compound & space group & case & theory & calculated energy gap [eV] & measured \\
\hline
H2 Li1 Pd3 & Pmm2 & - & r2SCAN & 0.0 & - \\
Ba2 Bi4 Ge1 S10 & P4$_2$/mbc & - & r2SCAN+rVV10 & 1.7 & - \\
Na4 O5 W1 & P$\bar{1}$ & - & HSE06 & 5.1 & - \\
As1 O3 Sb1 & Pc & - & HSE06+D3 & 3.4 & - \\
Ba2TiO4 & I4/mmm & - & HSE06 & 3.3 & - \\
Ba1 Cl4 Zn1 & Pnna & - & HSE06 & 6.3 & - \\
K1 O2 Sb1 & Pbcm & - & evGW0 & 4.9 & - \\
GeCl2 & Pnma & - & rev-vdW-DF2 & 2.9 & - \\
TiTe (titanium monotelluride) & P4/nmm & - & r2SCAN+rVV10 & 0.0 & - \\
Ag5VS4Cl2 & Amm2 & - & HSE06 & 1.2 & - \\
Bi12 O20 Ti1 & I23 & - & r2SCAN & 2.9 & band gap 3.1 eV (optical absorption edge) \\
Ba2 O6 Pd1 Ti1 & P3m1 & - & HSE06 & 3.8 & - \\
Mg2NbN3 & Cc & - & HSE06 & 2.4 & - \\
Ag1 Cd1 Se2 Tl1 & I$\bar{4}$m2 & - & r2SCAN+rVV10 & 1.1 & - \\
perovskite CsCaH3 & Pm-3m & - & HSE06 & 4.3 & - \\
Ir2 Na1 O6 & P$\bar{3}$1m & - & r2SCAN & 0.0 & - \\
Li1 N6 Na1 & C2/m & - & r2SCAN+rVV10 & 4.3 & - \\
Br2 Cl2 I1 In1 & C2/m & - & HSE06 & 2.0 & - \\
Cs2TeS2 & Cmc21 & start: r²SCAN & GW (G₀W₀@r2SCAN) & 2.8 & - \\
LuCl$_3$ (lutetium chloride) & R$\bar{3}$ & - & HSE06+D3 & 6.2 & - \\
Br6 Cu1 Rb2 Rh1 & Fm$\bar{3}$m & - & r2SCAN+rVV10 & 0.3 & - \\
Na$_2$PdCl$_4$ (sodium tetrachloropalladate) & C2/m & - & DD-r2SCANH with spin-orbit coupling & 4.4 & - \\
PbBrF & P4/nmm & - & G0W0 with spin-orbit coupling & 4.0 & - \\
Ga2 Pd1 Se4 & I4/m & - & r2SCAN+rVV10 & 1.7 & - \\